Simulation summary

1. rhombohedral CsGeBr3 (R3m): HSEsol V/N 34.7 Å^3/atom
2. B2 MgAg: SCAN lattice parameter a 3.274 angstrom [experimental value: a = 3.28 Å (diffraction)]
3. Rb4Ge(P2S6)2 (No. 15): LDA lattice parameter a 11.693 angstrom, lattice constant b 7.817 angstrom, c-axis lattice parameter 22.989 angstrom, lattice angle β 99.09 degrees
4. ordered scheelite-type bismuth iron molybdate: BLYP spin moment per Fe atom 3.57 Bohr magnetons